DFT results

HISS run on Mn4Pd8MgInBi2 (space group C2/m, monoclinic) finished: average volume per atom = 17.1 Å3/atom
HSE06 run on CuGaCl4 (space group I-4, tetragonal) finished: average volume per atom = 28.4 Å3/atom [experimental value: CuGaCl4 (P-42c): volume = 24.90 Å³/atom (288 K, diffraction)]
SCAN+rVV10 run on cubic KTaO3 finished: average volume per atom = 12.6 Å3/atom [experimental value: volume = 12.69 Å³/atom (298 K, diffraction)]
HSE06 run on Ta3Hf2W3 (space group Immm) finished: average volume per atom = 18.1 Å3/atom